Calculated properties

- K5AuAs2 [P63/mmc]: PET-OMAD-S (machine-learned potential) volume 33.6 Å³ per atom [experiment: volume = 34.15 Å³/atom (diffraction)]